DFT results

With PBEsol, we obtain for Sr2SnO2SeS (Cm) (-0.5% biaxial strain in the (100) plane) a calculated smallest direct gap of 2.088 eV.

With HSEsol, we obtain for molybdenum hydride (Mo2H) (C2/m, monoclinic) a volume of 10.8 Å³/atom.

With PBEsol0, we obtain for magnesium mercury zinc telluride (Mg2HgZn3Te6) (P3m1, trigonal) a calculated smallest direct gap of 1.988 eV.

Calculations on MnCu2SiS4 (Pmn2_1, orthorhombic) with r2SCAN+rVV10 yield a largest spin moment on one atom of 4.362 μB. In experiments on it, the ordered moment is 4.1 μB (for Mn, 2 K, neutron powder diffraction).

Calculations on LiO (P42/mnm) (-1% biaxial strain in the (001) plane) with RS-DDH yield a calculated band gap of 7.63 eV. Measurements on unstrained LiO (P63/mmc) find an optical gap of 3.0 eV (powder, 295 K, UV/Vis diffuse reflectance).

Calculations on Cs2MgPbSeS3 (Cm, monoclinic) with HSE06 yield a volume of 32.0 Å³/atom.

Calculations on InAlAsP (P222_1, orthorhombic) with PET-MAD-S 1.6 (machine-learned potential) yield a volume of 24.2 Å³/atom.

Calculations on SbTeSe4 (P2/m, monoclinic) with r2SCAN (remark: doubtful: the cell and its end members may not have kept one structure) yield an energy of mixing from SbTe5 and SbSe5 in the P2/m structure of -53.91 meV/atom.

Calculations on Y2C electride (R-3m) with HSE06 yield a density of states within about 0.2 eV of the Fermi level of 0.566 states/eV per atom and a mean Fermi velocity of 2.234 10⁵ m/s.

Calculations on calcium magnesium cadmium oxide (Ca2MgCdO4) (Cmmm, orthorhombic) with r2SCAN yield a static dielectric constant of 18.9.

With PBEsol, we obtain for TiW2NbC4 (Pmm2) (remark: without LO-TO splitting) a highest zone-center phonon frequency of 691 cm-1.

Calculations on potassium aluminate (P6_3/mmc, hexagonal) with r2SCAN+D3(BJ)-ATM (remark: without LO-TO splitting) yield a highest zone-center phonon frequency of 795 cm-1.

With r2SCAN, we obtain for cesium scandium indium bromide (Cs2ScInBr6) (R-3, rhombohedral) a volume of 38.2 Å³/atom.

With r2SCAN, we obtain for BiScO2S (P4mm) a calculated band gap of 2.08 eV.

With PBEsol, we obtain for lead strontium sulfide (Pb2SrS3) (P-3m1, trigonal) (remark: doubtful) a static dielectric constant of 42.3.

Calculations on lead metatantalate (P4/mmm, tetragonal) with SOGGA yield a bulk modulus of 218 GPa.

With PBEsol, we obtain for cadmium diarsenide (I4_122, tetragonal) (P = 1.5 GPa) an elastic constant C33 of 101.6 GPa, an elastic constant C44 of 34.28 GPa and a Poisson's ratio (Hill average) of 0.330.

Calculations on cesium thorium iodide (Cs2ThI6) (P-3m1, trigonal) with r2SCAN+D4 yield a volume of 48.1 Å³/atom.

Calculations on Zn3SnS4 (I-42m) with PET-OMat-S (machine-learned potential) yield a formation energy of -0.60 eV/atom.

Calculations on La3P2S (P-3m1, trigonal) with HSE12s yield a density of states within about 0.2 eV of the Fermi level of 0.262 states/eV per atom.

Calculations on cesium cadmium zinc fluoride (Cs2CdZnF6) (Fm-3m, cubic) with HSE06 yield a calculated smallest direct gap of 5.693 eV.

With r2SCAN+D3(BJ), we obtain for CsVOBrCl3 (P1, triclinic) ((100) biaxial strain, ε = -2%) (remark: doubtful) a mean electronic relative permittivity of 3.358 and a long-wavelength refractive index (mean over directions) of 1.832.

Calculations on La2Ge2Se (R-3m, rhombohedral) with LDA yield a lowest optical phonon at the zone centre (negative if imaginary) of 95.87 cm⁻¹.

With HSE06, we obtain for indium gallium aluminum arsenide (In2GaAlAs4) (I-4, tetragonal) a formation energy of -0.45 eV/atom.